First-principles data

| Compound | Space group | measured | Method | Result |
|---|---|---|---|---|
| selenium disulphide (SeS<sub>2</sub>) | C2, no. 5 | - | r2SCAN+rVV10 | m*<sub>DOS</sub> (electrons) 2.9 m₀; effective DOS N<sub>c</sub> (T = 300 K) 1.2e+20 per cm³; energy offset of the second conduction band from the first 0.32 eV; effective hole mass 0.87 m₀; valence band DOS mass 1.5 m₀; effective density of states for holes at T = 300 K 4.5e+19 per cm³ |
| GaLi<sub>4</sub>O<sub>8</sub>Rh<sub>3</sub> | R-3m, no. 166 | - | HSE | calculated E<sub>gap</sub> 3.37 eV |
| Cs2GeOSeS | C2/m | - | r2SCAN + spin-orbit coupling | valence-band spin splitting 0.00 meV; α (VB spin splitting) 0.00 eV Å; conduction-electron spin splitting 0.00 meV; conduction band spin splitting parameter α<sub>c</sub> 0.00 eV Å |
| AuPd<sub>2</sub>ScZn<sub>2</sub> | P-3m1, no. 164 | - | r²SCAN | mean Bader atomic volume of scandium 9.9 Å³; mean Bader atomic volume of palladium 19.1 Å³; mean Bader atomic volume of gold 21.2 Å³; mean Bader atomic volume of zinc 12.5 Å³ |
| BeP2N4 | R-3 | - | r²SCAN | mean Bader atomic volume of beryllium 1.5 Å³; mean Bader atomic volume of phosphorus 3.3 Å³; mean Bader atomic volume of nitrogen 14.2 Å³ |
| La<sub>7</sub>Sn<sub>3</sub> | C2/m, no. 12 | - | r²SCAN | ε″ (interband, 0.5 eV) 74; ε″ (interband, 0.75 eV) 47; ε″ (interband, 1 eV) 31; ε″ (interband, 1.25 eV) 26; ε″ (interband, 1.5 eV) 24; ε″ (interband, 2 eV) 21 |
| CrFe<sub>3</sub>Ir<sub>4</sub> | I4/mmm, no. 139 | - | r²SCAN | logarithmic volume derivative of the magnetic moment 1.19; B 238 GPa |
| Fe<sub>2</sub>NbPt | P4/mmm, no. 123 | - | r²SCAN | ε″ (interband, 3 eV) 28; ε″ (interband, 5 eV) 7.3 |
| Mg<sub>4</sub>Sc<sub>5</sub>Zr | P4/mmm, no. 123 | - | r²SCAN | logarithmic volume derivative of the magnetic moment 0.97; B 53.5 GPa |
| Au<sub>4</sub>Mn | C2/m, no. 12 | Au4Mn (tetragonal Ni4Mo-type, I4/m): saturation moment per atom 0.82 μB (4 K, SQUID magnetometry) | r²SCAN | net magnetic moment μ 0.88 μ_B/atom |
| Al<sub>2</sub>MnZr | Cmcm, no. 63 | - | r²SCAN | net magnetic moment μ 0.71 μ_B/atom |
| Ga<sub>2</sub>S<sub>2</sub>Te<sub>2</sub>Zn | P1, no. 1 | - | r2SCAN+rVV10 | effective mass of holes at an angle of 20° to [01−1] 0.24 m₀; hole band mass in a direction inclined at 2° to [100] 1.5 m₀; hole effective mass at 17° from the normal to the ac plane 7.2 m₀ |
| Cu<sub>2</sub>Pt<sub>9</sub>W | P4/mmm, no. 123 | - | r²SCAN | unscreened free-electron (Drude) plasma energy 4.20 eV; smallest principal value of unscreened ħω_p 3.39 eV; −ε<sub>1</sub>/ε<sub>2</sub> at 633 nm 0.52; solar absorptance α<sub>s</sub> (opaque) 30 %; luminous transmittance of a 10 nm thick film 13 %; width of the hyperbolic region 0.00 eV |
| Br<sub>2</sub>I<sub>3</sub>Li<sub>2</sub>Na<sub>3</sub> | I4/mmm, no. 139 | - | r2SCAN+rVV10 | formation energy -1.54 eV/atom |
| C18H16N4O2S | P1 | - | r2SCAN+rVV10 | 2p-projected electron count per N site in the occupied bands 3.6; centroid of the occupied N 2p PDOS (E<sub>VBM</sub> = 0) -3.99 eV; 3p-projected electron count per S site in the occupied bands 3.7; centroid of the occupied S 3p PDOS (E<sub>VBM</sub> = 0) -3.27 eV |
| Cu<sub>4</sub>Si | I4/m, no. 87 | Cu4Si (phase not stated): density 7.53 g/cm³ | r²SCAN | shear modulus 60.7 GPa; Young's modulus 162 GPa; Poisson coefficient 0.34; calculated density 8.11 g/cm³; B 165 GPa; universal anisotropy index (5G_V/G<sub>R</sub> + K<sub>V</sub>/K<sub>R</sub> − 6) 1.3 |